First-principles data

1. AlB2-type VB2 (space group P6/mmm, no. 191), applied [0001]–[11-20] shear of +2.25%: PBEsol density of states within about 0.2 eV of the Fermi energy 0.391 states/eV per atom, Fermi-surface average of vF 5.030 10⁵ m/s, ħω_p (directional average) 6.151 eV, product of resistivity and electron mean free path, averaged over directions 7.161 10⁻¹⁶ Ω m², strain energy Es 2.912 meV atom⁻¹, shear stress 5.436 GPa
2. half-Heusler YNiSb, at 3 GPa: PBEsol (remark: without LO-TO splitting) maximum zone-center phonon frequency (no LO-TO splitting) 213 1/cm
3. Ti2InC MAX phase, +1% (0001) biaxial strain: PBEsol 300 K lattice-scattering resistivity in the basal plane 8.890 μΩ·cm, phonon-limited electrical resistivity ρc at room temperature 40.97 μΩ·cm, λep 0.131, 300 K electron mean free path 18.41 nm; vs experiment: unstrained Ti2InC (P63/mmc): resistivity 20 μΩ cm (300 K)
4. GeC (space group R-3m), +1.2% biaxial strain in the (0001) plane: PBEsol a-axis length 3.259 Å, c 16.34 Å, crystal density 5.610 g/cm^3, average nearest-neighbor distance ⟨dNN⟩ 1.788 Å, minimum first-shell coordination distance d_min of Ge 2.014 Å, first-shell Ge bond distance (max.) 2.014 Å
5. hexagonal InGaO3 (space group P63/mmc), at 3 GPa: PBEsol (remark: without LO-TO splitting) maximum zone-center phonon frequency (no LO-TO splitting) 665 1/cm
6. TaAs2 (space group C2/m): PBEsol V/N 18 Å³/atom
7. rhombohedral TaVWC2 (space group R3m, no. 160): PBE formation energy per atom -0.4 eV per atom
8. Cu: PBEsol V/N 11 Å³/atom; vs experiment: volume 11.50 Å³/atom (diffraction)
9. diamond (C): GW (G₀W₀@LDA) calculated Eg 5.6 eV; vs experiment: band gap 5.5 eV (diamond, 298 K)
10. RuNbN2 (space group P-6m2): PET-OMat-S (machine-learned potential) (remark: without LO-TO splitting) maximum zone-center phonon frequency (no LO-TO splitting) 533 1/cm
11. TiPt2Al (space group P4mm): r²SCAN density of states within about 0.2 eV of the Fermi energy 0.444 states/eV per atom, Fermi-surface average of vF 3.491 10⁵ m/s, Voigt–Reuss–Hill shear modulus 52.44 GPa, Young's modulus (Voigt–Reuss–Hill average) 143.0 GPa, elastic constant C11 204.0 GPa, elastic constant C12 181.1 GPa
12. hexagonal SrLiP (space group P63/mmc, no. 194): PBEsol (remark: without LO-TO splitting) maximum zone-center phonon frequency (no LO-TO splitting) 418 1/cm
13. B19 WIr, +1.5% biaxial (001) strain at constant perpendicular cell length: PBEsol average nearest-neighbor distance ⟨dNN⟩ 2.747 Å, minimum first-shell coordination distance d_min of W 2.747 Å, first-shell W bond distance (max.) 2.804 Å
14. rock-salt NaCl (space group Fm-3m), at 2 GPa: SCAN calculated minimum vertical band gap 6.314 eV; vs experiment: NaCl (Fm-3m) at ambient pressure: band gap 8.97 eV
15. rhombohedral PtNiSi4 (space group R-3m, no. 166), in the CoNiSi4 lattice: r²SCAN density of states within about 0.2 eV of the Fermi energy 0.264 states/eV per atom
16. AlAs, +2% (111) biaxial strain: GFN1-xTB (tight binding) V/N 22 Å³/atom; vs experiment: unstrained AlAs (F-43m): volume 22.67 Å³/atom (diffraction)
17. tetragonal TaP (space group I41md, no. 109), at 4 GPa: PET-OMAD-S (machine-learned potential) elastic constant C44 110.5 GPa, polycrystalline Poisson's ratio ν (Hill average) 0.279, longitudinal wave velocity of the polycrystalline aggregate 5.648 km s⁻¹, aggregate shear-wave velocity VS 3.126 km s⁻¹, Debye temperature from elastic constants 419.0 K
18. KCl: PBE Voigt–Reuss–Hill shear modulus 9.20 GPa, Young's modulus (Voigt–Reuss–Hill average) 23.22 GPa, elastic constant C11 36.21 GPa, elastic constant C12 6.33 GPa, elastic constant C44 6.58 GPa, polycrystalline Poisson's ratio ν (Hill average) 0.262; vs experiment: shear modulus 9.51 GPa (NaCl structure, polycrystal, 298 K, Voigt-Reuss-Hill average of single-crystal constants, from single-crystal elastic constants), Young's modulus 24 GPa (298 K, forged single crystal), C11 39.8 GPa (rock-salt, single crystal, 293 K), C12 7.25 GPa (rocksalt), C44 6.29 GPa (rocksalt), Poisson's ratio 0.29 (rocksalt)
19. 2H-SnS2, +1% biaxial (0001) strain at constant perpendicular cell length: PBE+D3(BJ) (remark: without LO-TO splitting) maximum zone-center phonon frequency (no LO-TO splitting) 326 1/cm; vs experiment: unstrained SnS2 (P-3m1): highest zone-centre phonon 339 cm⁻¹ (single crystal, room-temperature far-infrared reflectivity)
20. rhombohedral CuAl3 (space group R-3m, no. 166): EAM (force field) (remark: doubtful: it relaxed to a cell whose proportions differ from the given one's by over 8%) V/N 16 Å³/atom
21. delafossite AgInO2 (space group R-3m, no. 166), +0.5% (0001) biaxial strain: SCAN V/N 15 Å³/atom; vs experiment: unstrained AgInO2 (R-3m): volume 14.63 Å³/atom (diffraction)
22. tetragonal Mo2RhPt (space group P4mm, no. 99), in the Ru2RhPt lattice: PBEsol average nearest-neighbor distance ⟨dNN⟩ 2.624 Å, mean distance d_avg of the 12 nearest atoms from the Mo site 2.705 Å
23. NbZrRuC (space group P-6m2): PET-MAD-S 1.6 (machine-learned potential) B0 210 GPa
24. ZnO: PBE+D3(BJ) effective mass of electrons 0.15 mₑ; vs experiment: electron mass 0.27 m_e (hexagonal, 300 K)